DFT results

| compound | symmetry | system | functional | remark | result | lab value |
|---|---|---|---|---|---|---|
| calcite-type FeBO3 | - | - | r2SCAN+rVV10 | - | total magnetic moment per atom 0.0 Bohr magnetons per atom | - |
| orthorhombic CoFe | Pnma | in the CoRh lattice | DFT-PBEsol | - | electronic density of states near the Fermi level (within about 0.2 eV) 1.080 states/eV per atom; spin polarization ratio near the Fermi energy -67.13 %; largest atomic spin magnetic moment 2.716 μB | unstrained CoFe (Pm-3m): ordered moment 2.9 μB (for Fe) |
| tetragonal Ti2Si | I4/mcm | in the Ti2Ge lattice | LDA (VWN) | - | electronic density of states near the Fermi level (within about 0.2 eV) 0.624 states/eV per atom | - |
| trigonal SnGeC4 | P3m1 | - | DFT (LDA) | - | formation energy per atom 1.2 eV per atom | - |
| orthorhombic Ta2W3N5 | Amm2 | +1% (001) biaxial strain | PET-OMat-S (machine-learned potential) | - | V/N 11 Å^3/atom | - |
| tetragonal CaIrAl4Si2 | P4/mmm | +2.4% [100]/[001] shear strain | PET-OMAD-S (machine-learned potential) | - | strain energy 1.737 meV/atom; shear stress component 1.314 GPa | - |
| CuPt-ordered Ga2PAs | - | P = 1.5 GPa | DFT-PBEsol | without LO-TO splitting | highest-frequency Γ mode without LO–TO splitting 359 cm^-1 | - |
| rhombohedral ScTi2FeO6 | R3 | - | WC | - | electronic density of states near the Fermi level (within about 0.2 eV) 0.383 states/eV per atom; spin polarization ratio near the Fermi energy -98.44 %; largest atomic spin magnetic moment 3.368 μB | - |
| cubic Cd3SbBr3 | Pm-3m | ε_biax = -3.6% in the (111) plane, all other strains zero | DFT-r2SCAN | - | reflectance (589 nm) 25.55 %; index of refraction at 589 nm 2.833; extinction coefficient κ (λ = 589 nm) 0.727; index of refraction at 193 nm 1.521; extinction coefficient κ (λ = 193 nm) 1.340 | - |
| Al5NAs2Sb2 | R3m | - | r2SCAN+D4 | - | electronic density of states near the Fermi level (within about 0.2 eV) 0.091 states/eV per atom | - |
| trigonal Hf3Si5C8 | P3m1 | - | PET-OMAD-S (machine-learned potential) | without LO-TO splitting | highest-frequency Γ mode without LO–TO splitting 867 cm^-1 | - |
| PdAl | Cmcm | on the lattice of AuAl | DFT-r2SCAN | - | calculated energy band gap 0.0 eV | - |
| rhombohedral SnGe3Si6 | R3m | - | DFT-r2SCAN | - | formation energy per atom 0.1 eV per atom | - |
| cubic antiperovskite Sr3SnO | - | - | DFT-r2SCAN | - | formation energy per atom -1.7 eV per atom | - |
| tetragonal Nb8Ru | I4/mmm | +1% [100] uniaxial strain, lateral dimensions fixed | DFT-r2SCAN | - | average nearest-neighbor distance 2.803 Å; minimum first-shell distance around Nb 2.789 Å; longest Nb bond length in the first coordination shell 3.337 Å | - |
| triclinic C46H26Br6N8O12 | P-1 | P = 3 GPa | HSE06+D3(BJ) | - | calculated energy band gap 2.2 eV | - |
| tetragonal SiGe4C3 | I-42m | +4.5% (100) biaxial strain | PET-MAD-S 1.6 (machine-learned potential) | - | strain energy 41.29 meV/atom; average of the two in-plane principal stresses (tension taken as positive) 9.885 GPa | - |
| cubic BaCaSnBiO6 | F-43m | P = 9 GPa | OFR2 | - | electronic density of states near the Fermi level (within about 0.2 eV) 0.101 states/eV per atom | - |
| trigonal Hf4SnS3Se7 | P3m1 | - | r2SCAN+D3(BJ) | - | direction-averaged hole mass mh (harmonic mean) 0.292 m_e | - |
| CsCl-type VRu | - | - | rev-vdW-DF2+SOC | - | calculated energy band gap 0.0 eV | band gap 0 eV (CsCl type, a metal, no gap) |
| Cu4MgCd3Bi4 | P-43m | - | DFT-PBEsol | - | V/N 22 Å^3/atom | - |
| Au7Ag | Fm-3m | - | EAM (force field) | - | V/N 17 Å^3/atom | - |
| tetragonal NaAg6Sn2 | P4/mmm | - | DFT-PBEsol | - | ρ_calc 8.178 g/cc; average nearest-neighbor distance 2.867 Å; unit-cell parameter a 4.115 Å; c lattice constant 10.88 Å; ⟨dNN⟩ (Na site, 16-fold coordination) 3.650 Å | - |
| hexagonal IrGa | P6_3/mmc | - | PET-MAD-S 1.6 (machine-learned potential) | - | formation energy per atom -0.2 eV per atom | IrGa (Pm-3m): formation enthalpy -86.6 kJ/mol (298 K, direct synthesis calorimetry) |
| tetragonal MnBeSe2 | I-42d | in the MgBeSe2 lattice | DFT-HSE06 | - | calculated energy band gap 2.2 eV | - |
| rocksaline MgMoN2 | - | +4.5% [11-20]/[0001] shear strain | DFT-PBEsol | - | onset energy of strong light absorption (abs. coeff. 10/μm) 2.131 eV; reflectance (589 nm) 39.97 %; index of refraction at 589 nm 4.397; extinction coefficient κ (λ = 589 nm) 0.413; index of refraction at 193 nm 2.483; extinction coefficient κ (λ = 193 nm) 2.062 | - |
| orthorhombic CaVO3 | - | - | DFT-r2SCAN | - | electronic density of states near the Fermi level (within about 0.4 eV) 0.368 states/eV per atom; spin polarization ratio near the Fermi energy 92.09 %; largest atomic spin magnetic moment 1.022 μB | - |
| monoclinic benzene (C6H6) | - | P = 3 GPa | r2SCAN+D3(BJ) | - | V/N 8 Å^3/atom | C6H6 (P21/c) at ambient pressure: volume 8.51 Å³/atom (296 K, diffraction) |
| orthorhombic CaCu2O3 | Pmmn | -1.5% axial strain in the [100] direction | PET-OMAD-S (machine-learned potential) | - | V/N 12 Å^3/atom | - |
| monoclinic TaAu6Ag | C2/m | - | optPBE-vdW | - | formation energy per atom 0.0 eV per atom | - |
| triclinic C4H5BrN2O | P-1 | P = 2 GPa | r2SCAN+D3(BJ) | - | direction-averaged hole mass mh (harmonic mean) 2.603 m_e | - |
| tetragonal Pb2SnZnSe4 | P4/mmm | - | PET-MAD-S 1.6 (machine-learned potential) | without LO-TO splitting | highest-frequency Γ mode without LO–TO splitting 188 cm^-1 | - |